| compound | space group | system | expt. | method | formation energy from the elements [eV atom⁻¹] |
|---|---|---|---|---|---|
| tetragonal BiZrCa | I4/mmm | - | - | r²SCAN+rVV10 | -0.68 |
| Na6Ag7 | R-3m | - | - | r²SCAN | -0.04 |
| trigonal Sb₂Se | P-3m1 | - | - | r²SCAN+rVV10 | -0.14 |
| fluorite-type In₂Pt | - | - | - | r²SCAN | -0.61 |
| triclinic TiCu₇Y₂₄O₄₈ | P1 | - | - | r²SCAN+U | -3.21 |
| cubic InCoHf₂ | Fm-3m | - | - | r²SCAN+rVV10 | -0.18 |
| tetragonal CuNi₃ | I4/mmm | - | - | r²SCAN | 0.04 |
| cuspidine-type Ga₂Nd₄O₉ | - | - | - | r²SCAN | -3.16 |
| cubic OsRuZr₂ | Fm-3m | - | - | r²SCAN | -0.68 |
| tetragonal RuAl₂O₆ | P4₂/mnm | - | - | r²SCAN | -2.20 |
| MgZn2S3 | Cmc21 | - | - | r²SCAN | -1.20 |
| zinc-blende beryllium monoxide | - | - | BeO (P63mc): formation enthalpy = -609.4 kJ/mol (298 K) | r²SCAN | -2.97 |
| trigonal W₂NaRb₃O₈ | P-3m1 | - | - | r²SCAN | -2.36 |
| orthorhombic diarsenic triselenide | Pnma | - | As2Se3 (monoclinic, P21/c): formation enthalpy = -102.5 kJ/mol, or -0.2125 eV/atom (298.15 K) | HSE06+D3 | -0.10 |
| triclinic ZnCaSi₃O₈ | P-1 | - | - | r²SCAN | -2.91 |
| fluorpyromorphite (Pb₅P₃O₁₂F) | - | - | - | r²SCAN | -2.12 |
| orthorhombic PdTi₅ | Cmmm | - | - | r²SCAN+rVV10 | -0.18 |
| C40 titanium disilicide | - | - | TiSi2 (Fddd): formation enthalpy = -170 kJ/mol, or -0.59 eV per atom (give or take 0.029, by high-temperature calorimetry) | r²SCAN | -0.50 |
| orthorhombic BiAsS₃ | Pnma | - | - | r²SCAN | -0.25 |
| Nb3B4 | Immm | no spin | - | r²SCAN | -0.84 |
| orthorhombic CdCa₃O₄ | Cmmm | - | - | r²SCAN | -2.75 |
| monoclinic MoCoCa₂O₆ | C2/m | - | - | r²SCAN+U | -2.48 |
| cubic copper diselenide | Pa-3 | - | CuSe2 (Pnnm): formation enthalpy = -43.1 kJ/mol (powder, 298.15 K, calorimetry) | r²SCAN | -0.13 |
| Hg7In32IrSe24 | P1 | - | - | r²SCAN+rVV10 | -0.41 |
| orthorhombic platinum digermanide | Pnnm | - | - | r²SCAN | -0.32 |
| triclinic Sn₃In₄O₁₂ | P-1 | - | - | HSE | -1.61 |
| cubic SnIn₃₁N₃₂ | Pm-3m | - | - | r²SCANh | 0.09 |
| triclinic bismuth orthoniobate | - | - | - | r²SCAN | -2.30 |
| half-Heusler BiCoHf | - | - | - | r²SCAN | -0.32 |
| SrTh2As3 | Immm | - | - | r²SCAN+rVV10 | -1.60 |
| orthorhombic Cr₂YB₆ | Immm | non-spin-polarized | - | r²SCAN | -0.55 |
| rhombohedral Sc₁₆Ge₁₅O₅₆C | R-3m | - | - | r²SCAN | -2.67 |